First-principles data

Crystal, Space group, System, Functional, Remark, Result, experiment
MgO, Fm-3m, -1.2% biaxial strain in the (111) plane, DFT (PBE), -, "energy relative to the unstrained cell 3.621 meV/atom; mean in-plane stress, positive in tension -4.811 GPa", -
NbCo2Pt, "P4/mmm, No. 123", -, DFT (PBEsol), -, lattice constant a 3.787 Å; lattice constant c 3.583 Å; density 13.11 g/cm³; mean distance to the nearest neighbour 2.607 Å; shortest distance from Pt to its first shell of neighbours 2.607 Å; longest distance from Pt to its first shell of neighbours 2.678 Å, -
RuPt3GeSi3, "Pm, No. 6", -, DFT (PBE), -, volume 15.3 Å³/atom, -
titanium monosilicide, "Cmmm, No. 65", -1% (010) biaxial strain, MACE-MPA-0 (machine-learned potential), -, "energy relative to the unstrained cell 1.789 meV/atom; mean in-plane stress, positive in tension -2.161 GPa", -
CsCl-type TmCd, "Pm-3m, No. 221", -, DFT-LDA, without LO-TO splitting, highest zone-center phonon 115 cm-1, -
Cs2V5O13, "I4mm, No. 107", -, PBE+U, -, formation energy -2.42 eV/atom, -
Pt2Al3, P-3m1, at 4 GPa, DFT (r2SCAN), -, change in volume -2.207 %, -
MnFePtNi, "Pmmm, No. 47", +3% uniaxial deformation along [100], PET-OMat-S (machine-learned potential), -, "energy relative to the unstrained cell 3.436 meV/atom; uniaxial stress, positive in tension 2.763 GPa", -
MgCd2ZnTe4, "P3m1, No. 156", -, DFT (PBE), -, hole mass (harmonic mean over directions) 0.244 m_e, -
Ge2Si, "P3m1, No. 156", +0.75% uniaxial deformation along [11-20], HSE06@PBE, -, calculated band gap 0.91 eV, -
WMo3S8, -, "2D slab, uniaxial strain of +4.5% parallel to the shortest primitive vector, no Poisson relaxation", HSE06@PBE, -, calculated band gap 1.69 eV, -
CdPbS2, P4/mmm, at 4 GPa, DFT (PBE), -, volume 22.6 Å³/atom, -
Zr3GeO8, I-42m, -, HSE06@PBE, -, calculated smallest direct gap 6.151 eV, -
MnPbCl6, "R3, No. 146", -, rev-vdW-DF2, -, calculated band gap 1.18 eV, -
gamma-tungsten trioxide, -, -, DFT (PBEsol), -, lattice constant a 7.618 Å; lattice constant b 7.499 Å; lattice constant c 7.699 Å; density 7.002 g/cm³; mean distance to the nearest neighbour 1.809 Å; β of the conventional cell 90.38 °, "a = 7.297, b = 7.528, c = 7.68 Å (monoclinic, powder, P21/n setting, XRD Rietveld refinement, on the paper's own axes), density = 7.16 g/cm³ (specific gravity)"
Hf3ZrN4, Cmmm, "+1.5% biaxial strain in the (001) plane, other dimensions held", MACE-MPA-0 (machine-learned potential), -, "energy relative to the unstrained cell 9.673 meV/atom; mean in-plane stress, positive in tension 8.398 GPa", -